First-principles data

Crystal; Symmetry; Case; lab value; Theory; Remark; Result
Zr3SSeTe4; P3m1; -2% (0001) biaxial strain; -; HSE03+SOC; -; electronic DOS in a window of about ±0.2 eV centered on the Fermi energy 0.191 states/eV per atom
Cu2MgSiS4; I-42m; -; Cu2MgSiS4 (orthorhombic, Pmn21): band gap 3.2 eV; RS-DDH; -; theoretical band gap 3.0 eV
β-SrSi2; I41/amd; -; formation enthalpy -120.9 kJ/mol (298 K, Knudsen effusion mass spectrometry and weight loss); PBEsol+D3(BJ); doubtful: it includes the strain energy of another functional's geometry; enthalpy of formation -0.5 eV/atom
ScSnO2; R-3m; fixed InSnO2 cell; -; PBEsol; -; "electronic DOS in a window of about ±0.2 eV centered on the Fermi energy 0.115 states/eV per atom; direction-averaged Drude plasma frequency 5.380 eV; basal-plane Drude plasma energy ħω_p 6.529 eV; c-axis Drude plasma frequency 1.253 eV; orientationally averaged ρλ figure of merit 20.54 10⁻¹⁶ Ω m²; ρλ perpendicular to the c-axis 13.95 10⁻¹⁶ Ω m²"
TiSiO4; I-4; +1% (001) biaxial strain; -; PBEsol; -; "lattice parameter a 5.647 Å; lattice parameter c 7.789 Å; density 1.871 g/cm³; average nearest-neighbor distance ⟨dNN⟩ 1.658 Å; smallest first-neighbour distance of oxygen 1.629 Å; first-shell O bond distance (max.) 1.801 Å"
CsMg4SbBi2; P4/mmm; -; -; PBEsol; without LO-TO splitting; highest optical phonon frequency at Γ 262 cm-1
NaTaOCl4; C2; -1.6% (100) biaxial strain; -; rVV10; -; "b-axis length 3.818 Å; lattice parameter c 6.760 Å; density 3.893 g/cm³; average nearest-neighbor distance ⟨dNN⟩ 2.355 Å; smallest first-neighbour distance of oxygen 1.906 Å; first-shell O bond distance (max.) 1.912 Å"
BaSrCd2O2S2; P3m1; -; -; r²SCAN+D3(BJ); -; theoretical direct band gap 2.484 eV
BaAg2Si2; I4/mmm; -; -; r²SCAN-L; -; electronic DOS in a window of about ±0.2 eV centered on the Fermi energy 0.370 states/eV per atom
Sr2BiSbO6; C2/m; -; -; PBEsol; -; static dielectric constant ε0 31
Sn3S2Se; P4/mmm; -; -; PBEsol; -; volume per atom 25 Å^3/atom
Y5InN6; P2/m; +0.8% (010) biaxial strain; -; HSE06; -; "lattice parameter a 5.987 Å; b-axis length 3.417 Å; lattice parameter c 8.431 Å; density 6.195 g/cm³; average nearest-neighbor distance ⟨dNN⟩ 2.411 Å; smallest first-neighbour distance of yttrium 2.404 Å"